Computed values

At the r²SCAN level, O3OsRb [P63/mmc, hexagonal] shows a magnetization μ_0M (r2SCAN) of 0.00 T. At the r²SCAN+U+rVV10 level, triclinic Mo(OH)$_3$·H$_2$O [P1, No. 1] shows a mass density of 3.42 g/cm^3 and an energy relative to competing phases of 18 meV per atom. According to HSE, monoclinic CoAuSe$_2$Br$_4$ [Cc, No. 9] has a calculated E$_{gap}$ of 1.58 eV. At the r²SCAN+rVV10 level, orthorhombic TlHgCl$_3$ [Pnma, No. 62] shows a V/N of 26.8 Å3/atom. According to r²SCAN+U+rVV10, tetragonal Sr$_2$NiReO$_6$ [I4/m, No. 87] has a formation enthalpy of -2.42 eV per atom. At the HSE level, kesterite CZTSe shows a V/N of 23.5 Å3/atom. Measurements on Cu2ZnSnSe4 (I-42m) find a volume of 22.93 Å³/atom (diffraction). At the r²SCAN+rVV10 level, triclinic ferric chloride [P$\bar{1}$, No. 2] shows a formation enthalpy of -1.11 eV per atom. In the lab, FeCl3 (molysite, R-3) shows a formation enthalpy of -399.5 kJ/mol (298.15 K). At the r²SCAN+U level, orthorhombic RbFeF$_5$ [Immm, No. 71] shows a maximum magnetic moment on an individual atom of 3.24 μ_B, a saturation magnetic polarisation J$_s$ of 0.00 T and an E(lowest non-FM order) − E(FM) of -84.7 meV per magnetic atom. According to r²SCAN, cubic Ce$_4$Rh$_{12}$Si [Im$\bar{3}$m, No. 229] has a mass density of 10.81 g/cm^3, an energy relative to competing phases of -6 meV per atom, a cohesive energy of 5.80 eV per atom and an electronic density of states at the Fermi level N(E$_F$) of 0.94 per eV per atom. At the HSE level, LuTaO4 [I41/a] shows a calculated E$_g$ (direct) of 6.21 eV, a mass density of 9.75 g/cm^3 and an energy relative to competing phases of 22 meV per atom. When LuTaO4 (phase not stated) is measured, the density is 9.75 g/cm³. At the r²SCAN level, cubic ytterbium(II) fluoride shows a mass density of 8.22 g/cm^3, an energy relative to competing phases of -358 meV per atom and a cohesive energy of 5.29 eV per atom. When it is measured, the density is 7.985 g/cm³ (cubic). At the r²SCAN+rVV10 level, tetragonal ordered Cs$_{0.5}$Li$_{0.5}$MnSb [P4mm, No. 99] shows a V/N of 29.9 Å3/atom. According to r²SCAN, trigonal HfSeS [P3m1, No. 156] has a magnetic moment per atom of 0.00 μ_B/atom. According to r²SCAN, Cs2C3O7 [P21] has a formation enthalpy of -1.64 eV per atom. According to r²SCAN, cubic Ba$_2$GaNbO$_6$ [Fm$\bar{3}$m, No. 225] (non-spin-polarized) has a formation enthalpy of -2.94 eV per atom. At the a Pourbaix diagram (r²SCAN, with tabulated energies of ions and oxides) level, monoclinic Tl$_2$Hg$_3$Te$_4$ [C2/c, No. 15] shows a maximum fraction of atoms other than O and H dissolved or released as gas at pH 7 between −0.7 and 0.7 V of 67 %, a volume ratio of oxygen-containing solid products to the parent phase at its least stable potential between −0.7 and 0.7 V at pH 7 of 0.0 and a worst-case Pourbaix instability (pH = 7, E = −0.7 to 0.7 V) of 0.38 eV per atom.